ordered HgS<sub>0.6</sub>Te<sub>0.4</sub> (Cm), neutral Hg vacancy defect (site 5 of 5), 30 atoms per supercell
functional: PBE
calculated gap between the highest occupied and lowest unoccupied levels: 0.000 eV

KLaTiO4 (P4/nmm), (100) surface, 5.7 Å film
functional: HSE06
calculated energy band gap: 3.85 eV
experiment: bulk KLaTiO4 (P4/nmm): band gap = 4.09 eV (powder)

rock-salt LiCl (Fm-3m), (110) surface, 9.1 Å film
functional: SevenNet-0+D3(BJ) (machine-learned potential)
surface energy per unit area: 0.56 J m⁻²

La3In (Fm-3m)
functional: r2SCAN+rVV10
electronic density of states near the Fermi level (within about 0.4 eV): 1.639 states/eV per atom